Calculated properties

* Cu₄P₃Se₄ (space group P1̄, no. 2): HSE06 hybrid DFT calculated least direct gap 1.91 eV, calculated band gap with spin-orbit coupling 1.68 eV
* monoclinic lithium metazirconate (space group C2/c, no. 15): HSE06 hybrid DFT calculated least direct gap 5.60 eV, density 4.20 g/cm³, energy above competing phases 9 meV/atom; vs experiment: smallest direct gap = 5.5 eV (powder, UV-vis diffuse reflectance), density = 4.15 g/cm³